{"compound": "MgAg2SiTe4", "space_group": "I-42m, #121", "system": "temperature: 600, bands: hse06, carriers: holes, doping: 19", "method": "AMSET without the carriers' screening of phonons (r²SCAN's bands fitted to HSE06's, with spin-orbit coupling)", "hole mobility at 600 K (AMSET) [cm² V⁻¹ s⁻¹]": 36, "μ_h (AMSET, 600 K, second-best axis) [cm² V⁻¹ s⁻¹]": 38, "Fröhlich scattering fraction for holes in the impurity-free crystal at 600 K [%]": 95, "intrinsic hole–polar-phonon scattering rate at 600 K [per ps]": 69.5, "μ_p from AMSET at 600 K and 10¹⁹ holes/cm³ [cm² V⁻¹ s⁻¹]": 27, "σ (p = 10¹⁹ cm⁻³, 600 K, AMSET) [S/cm]": 43}
{"compound": "GeOsS", "space_group": "Pmn21, #31", "method": "HSE06", "minimum vertical separation between the two lowest conduction bands near the CBM (HSE06, up to 5 eV) [eV]": 0.53}
{"compound": "corundum-type Mg4Ta2O9", "space_group": "P-3c1", "method": "HSE06", "volume [Å^3/atom]": 10.8, "experiment": "volume 10.82 Å³/atom (diffraction)"}
{"compound": "WZr4Ge3", "space_group": "P-31m, #162", "system": "spin-orbit: if heavy", "method": "the Boltzmann equation for a metal (on r²SCAN's electron-phonon coupling, with PBEsol's spin-orbit correction)", "phonon-limited electrical resistivity at 300 K [μΩ cm]": 151.57, "phonon-limited resistivity at 300 K along the most conductive direction (r2SCAN, with any spin-orbit correction) [μΩ cm]": 103.27, "maximum-to-minimum directional resistivity ratio from r2SCAN with any spin-orbit coupling correction": 1.92, "electron MFP at 300 K [nm]": 2.8, "r2SCAN Drude scattering time τ of electrons at 300 K, including any SOC correction [fs]": 9.3, "300 K resistivity of 8-nm-wide square nanowires from r2SCAN, corrected for spin-orbit interaction where applicable [μΩ cm]": 132.2}
{"compound": "GeB4O8", "space_group": "C2, #5", "method": "r²SCAN", "modulus of rigidity (G) [GPa]": 108, "Young's modulus [GPa]": 254}
{"compound": "CsTiWO4(AsO4)", "space_group": "P3", "system": "temperature: 300", "method": "HSE06", "BTE-calculated κ_latt in the direction of easiest heat flow at 300 K (DFT-HSE06) [W/m-K]": 1.04, "HSE06-BTE average κ_lat at 300 K with no isotope scattering [W/m-K]": 0.83, "relative contribution of four-phonon processes to the scattering of heat-carrying modes at 300 K, from the Boltzmann transport equation with HSE06 [%]": 33.5, "phonon MFP at 50% of cumulative κ_L at 300 K from the HSE06 Boltzmann transport equation [nm]": 2.2, "300 K lattice thermal conductivity (LTC) along a from the Peierls–Boltzmann equation using HSE06 [W/m-K]": 1.04, "HSE06 phonon thermal conductivity in the b direction at 300 K from Boltzmann transport theory [W/m-K]": 1.04}
{"compound": "ZnBe3Se4", "space_group": "P-43m", "method": "Boltzmann equation in r²SCAN", "fractional contribution of intermode tunnelling to κ_ph at T = 300 K from the phonon Boltzmann equation in r2SCAN [%]": 0.65, "ratio of largest to smallest principal lattice thermal conductivity at 300 K from the phonon Boltzmann equation at the r²SCAN level": 1.00, "lattice thermal conductivity along the least conductive direction at 300 K (BTE, r2SCAN) [W/m-K]": 28.71, "average phonon linewidth-to-frequency ratio at 300 K from the Boltzmann transport equation with r2SCAN [%]": 0.50, "average lattice thermal conductivity at 300 K from the Boltzmann transport equation with r2SCAN [W/m-K]": 28.71, "average lattice thermal conductivity at 300 K for a grain size of 20 nm (r2SCAN) [W/m-K]": 5.2}
{"compound": "HgCdAs2P2", "space_group": "P41", "system": "temperature: 600, bands: hse06, carriers: electrons, doping: 19", "method": "r²SCAN's bands fitted to HSE06's (with spin-orbit coupling)", "E_CBM − E_VBM of the bands used (HSE06+SOC) [eV]": 1.27}
{"compound": "beta-B2O3", "space_group": "Cmc21, #36", "system": "temperature: 300", "method": "r²SCAN", "lattice thermal conductivity along the c axis at 300 K (BTE, r2SCAN) [W/m-K]": 113.41, "experiment": "B2O3 (amorphous): thermal conductivity 0.58 W/(m K) (300 K)"}
{"compound": "(0001) W2InKO8 surface", "space_group": "P-3m1, #164", "method": "r²SCAN", "ionization potential [eV]": 7.09}
{"compound": "GaCuGeTe4", "space_group": "I-4, #82", "method": "HSE06", "calculated lowest direct bandgap [eV]": 1.37, "crystallographic density D_x [g/cc]": 5.73}
{"compound": "(1-10) Ga2OF4 surface", "space_group": "P-1, #2", "method": "r²SCAN", "specific surface energy [J m⁻²]": 0.72}
{"compound": "La3CCl3", "space_group": "I4132, #214", "method": "r²SCAN", "lowest Drude plasma frequency in any crystal direction [eV]": 1.60, "free-carrier plasma frequency along the direction where it is highest [eV]": 1.60, "plasma frequency along the a axis [eV]": 1.60, "b-axis plasma frequency [eV]": 1.60, "Drude plasma frequency for E ∥ c [eV]": 1.60, "RMS Fermi velocity v_F,rms [10⁵ m/s]": 2.97}
{"compound": "SnCdAgLiSe4", "space_group": "I-4, #82", "method": "r²SCAN", "bulk elastic modulus [GPa]": 39}
{"compound": "ReAl2", "space_group": "P6222", "method": "r²SCAN", "enthalpy of formation [eV/atom]": -0.33}
{"compound": "Pb4La4Ti7O24", "space_group": "P1", "method": "r²SCANh", "optical dielectric constant": 5.78, "frequency of the lowest Γ-point optical mode [cm⁻¹]": 36, "max. Gamma-point phonon frequency (incl. LO/TO splitting) [cm⁻¹]": 816}
{"compound": "YSr3O4", "space_group": "Pm-3m, #221", "method": "r²SCAN, from the optical spectrum", "Drude plasma frequency [eV]": 3.79}
{"compound": "CHOF3", "space_group": "Cmc21, #36", "method": "r²SCAN+rVV10", "enthalpy of formation [eV/atom]": -1.70}
{"compound": "VK3O4", "space_group": "P213, #198", "method": "r²SCAN+rVV10", "volume [Å^3/atom]": 17.2, "experiment": "VK3O4 (I-42m): volume 17.82 Å³/atom (diffraction)"}
{"compound": "HgMgO2", "space_group": "R-3m, #166", "method": "r²SCAN+rVV10", "bulk elastic modulus [GPa]": 112}
{"compound": "Be2RuYB2", "space_group": "Pbam, #55", "method": "r²SCAN", "remark": "the magnetic order is undecided", "largest atom-resolved magnetic moment [μ_B]": 0.36, "magnetization [T]": 0.00, "abs(P(E_F)) [%]": 0.00, "magnetic energy difference ΔE = E_other − E_FM (lowest-energy other order) [meV per magnetic atom]": -3}
{"compound": "9M-IrBaO3", "method": "r²SCAN", "average interband ε_2 from 800 to 2500 nm": 10.7, "⟨σ_abs⟩/V over the 700–1350 nm band for a small sphere in H₂O [μm² per μm³]": 7.3, "⟨σ_abs⟩/V over the 400–700 nm band for a small sphere in H₂O [μm² per μm³]": 8.0}
{"compound": "LuIn2S4", "space_group": "Imma", "method": "r²SCAN+rVV10", "modulus of rigidity (G) [GPa]": 11, "Young's modulus [GPa]": 32}
{"compound": "sulvanite-type VCu3Te4", "space_group": "P-43m, #215", "system": "temperature: 300, mass of: V, mass: 180.9", "method": "Boltzmann equation in r²SCAN, with V's mass set to 180.9", "orientation-averaged phonon thermal conductivity at 300 K from the Boltzmann transport equation using r²SCAN and a modified mass for one element [W/m-K]": 5.82, "phonon thermal conductivity κ_ph in the highest-κ direction at 300 K, from the Boltzmann equation with r2SCAN and a modified mass for one element [W/m-K]": 5.82, "lowest directional κ_L at 300 K (r2SCAN, phonon BTE, mass of one element altered) [W/m-K]": 5.82, "lattice thermal conductivity anisotropy κ_max/κ_min at 300 K with one element's mass changed (BTE, r2SCAN)": 1.00, "mean phonon thermal conductivity of the isotopically pure crystal at 300 K from the Boltzmann transport equation in r2SCAN, with the mass of one element altered [W/m-K]": 5.89, "mean relative phonon linewidth at 300 K (BTE, r2SCAN, one element's mass changed) [%]": 1.09}
{"compound": "NiLa4I3", "space_group": "P-6m2, #187", "method": "r²SCAN", "net magnetization [Bohr magnetons per atom]": 0.00}
{"compound": "Cs5GeBi2As", "space_group": "Pnma, #62", "method": "HSE06", "calculated band gap E_g [eV]": 0.86}
{"compound": "GdB3O6", "space_group": "P-1", "method": "r²SCAN", "bulk elastic modulus [GPa]": 59}
{"compound": "Cu2GeSiHI3", "space_group": "P3m1, #156", "method": "r²SCAN with independent particles and HSE06's gap", "variation of the optical absorption onset with polarisation [eV]": 1.33, "electronic contribution to the relative permittivity at the independent-particle level": 6.40, "photovoltaic efficiency limit for an absorber thickness of 500 nm [%]": 28.0, "α at λ = 589 nm [per μm]": 1.83}
{"compound": "NbTiO3N", "space_group": "P21, #4", "method": "r²SCAN", "volume [Å^3/atom]": 10.2}
{"compound": "BiTlTe2", "space_group": "Fd-3m, #227", "method": "r²SCAN+rVV10", "net magnetization [Bohr magnetons per atom]": 0.00}
{"compound": "GaNaSb4", "space_group": "F222, #22", "method": "the RPA on the rivals' mixture (on r²SCAN's orbitals)", "energy above the mixture of competing phases (RPA) [meV atom⁻¹]": 72}
{"compound": "murdochite-type Cu6PbO8", "method": "r²SCAN+U", "crystallographic density D_x [g/cc]": 5.99, "experiment": "density 6.1 g/cm³ (murdochite, calculated from unit cell, X-ray)"}